{"compound": "SrCdHf₂O₆", "space_group": "Pmn2₁", "method": "r2SCAN", "E_f [eV/atom]": -3.19}
{"compound": "CoRh₂Se₄", "space_group": "Fd3̄m", "method": "HSE06", "calculated energy band gap [eV]": 1.19}
{"compound": "Cu₅RuO₄", "space_group": "P2/m", "method": "r2SCAN", "E_f [eV/atom]": -0.52}
{"compound": "ZrTaMn₃Ni", "space_group": "R3m", "method": "r2SCAN", "maximum local magnetic moment [μB]": 3.13, "volume magnetization μ_0M [T]": 0.99, "abs((N_↑ − N_↓)/(N_↑ + N_↓)) at E_F [%]": 7, "energy change from FM to the most stable non-FM ordering [meV per magnetic atom]": 20}
{"compound": "Hf₂SiN₄", "space_group": "P4̄m2", "method": "r2SCAN", "calculated energy band gap [eV]": 0.00}
{"compound": "Mg5Sn(CN2)6", "space_group": "P-3m1", "method": "r2SCAN", "net magnetization [Bohr magnetons per atom]": 0.00}
{"compound": "orthorhombic LaTiO₃", "space_group": "Pnma", "system": "double counting: following, bands: pbesol, kelvin: 600", "lab value": "LaTiO3 (Pnma): band gap = 0.1 eV (300 K, optical conductivity)", "method": "PBEsol+DMFT at 600 K, paramagnetic", "paramagnetic bandgap E_g calculated with DMFT [eV]": 0.0, "largest screened local moment along one axis from paramagnetic DMFT [μB]": 0.88, "largest DMFT instantaneous local moment m_inst along the spin quantisation axis [μB]": 1.32}
{"compound": "Fe₂(SO₄)₂(OH)₂·7H₂O", "space_group": "P1", "method": "r²SCAN+U+rVV10", "bulk modulus [GPa]": 30}
{"compound": "K3BN2", "space_group": "P63/mmc", "system": "no spin", "method": "r2SCAN", "E_f [eV/atom]": -0.57}
{"compound": "LiCa₄B₃N₆", "space_group": "Im3̄m", "method": "r2SCAN", "E_f [eV/atom]": -1.34}
{"compound": "Y₂FeNi", "space_group": "I4₁md", "method": "r2SCAN", "maximum local magnetic moment [μB]": 2.67, "volume magnetization μ_0M [T]": 0.00, "abs((N_↑ − N_↓)/(N_↑ + N_↓)) at E_F [%]": 0.00, "energy change from FM to the most stable non-FM ordering [meV per magnetic atom]": -83}
{"compound": "MnAl₃N₄", "space_group": "Cm", "method": "r2SCAN", "volume [Å^3/atom]": 10.8}
{"compound": "FeRu3Os2Al4", "space_group": "P4/mmm", "method": "r2SCAN", "net magnetization [Bohr magnetons per atom]": 0.00}
{"compound": "Ba2LaF7", "space_group": "Immm", "method": "PBE0", "remark": "the crystal is unstable", "ΔE_rxn for hydrolysis by H2O(g) releasing HF [eV per HF]": 0.79}
{"compound": "InGe₃N₃", "space_group": "C2/c", "method": "r2SCAN", "E_f [eV/atom]": 0.05}
{"compound": "CdMn2WO6", "space_group": "R3", "method": "r²SCAN+U+rVV10", "maximum local magnetic moment [μB]": 4.20, "volume magnetization μ_0M [T]": 0.00, "energy change from FM to the most stable non-FM ordering [meV per magnetic atom]": -9}
{"compound": "BiSc₂Se₅", "space_group": "C2/m", "method": "r²SCAN+rVV10", "volume [Å^3/atom]": 26.0}
{"compound": "Heusler Ir2MnAl", "space_group": "Fm-3m", "method": "r2SCAN", "net magnetization [Bohr magnetons per atom]": 0.00}
{"compound": "CaCO₃", "space_group": "C222₁", "method": "r2SCAN", "calculated energy band gap [eV]": 6.47}
{"compound": "Ti₈Ta₁₈Mn", "space_group": "Im3̄m", "method": "r2SCAN", "rigidity modulus [GPa]": 53, "elastic modulus [GPa]": 142}
{"compound": "GeV₂O₇", "space_group": "P2₁/c", "method": "r²SCAN+rVV10", "volume [Å^3/atom]": 9.8}
{"compound": "Ag₂Bi₂O₃", "space_group": "Pm", "method": "r²SCAN+rVV10", "E_f [eV/atom]": -0.89}
{"compound": "AgInZrTe₄", "space_group": "P1", "method": "r²SCAN+rVV10", "mass per unit volume [g/cm³]": 5.79, "formation energy with respect to competing phases [meV atom⁻¹]": 51, "cohesion energy [eV/atom]": 3.70, "total density of states (TDOS) at E_F [per eV per atom]": 0.03}
{"compound": "ZnMn₆O₇", "space_group": "R3", "method": "r²SCAN+U", "mass per unit volume [g/cm³]": 4.61, "formation energy with respect to competing phases [meV atom⁻¹]": 11}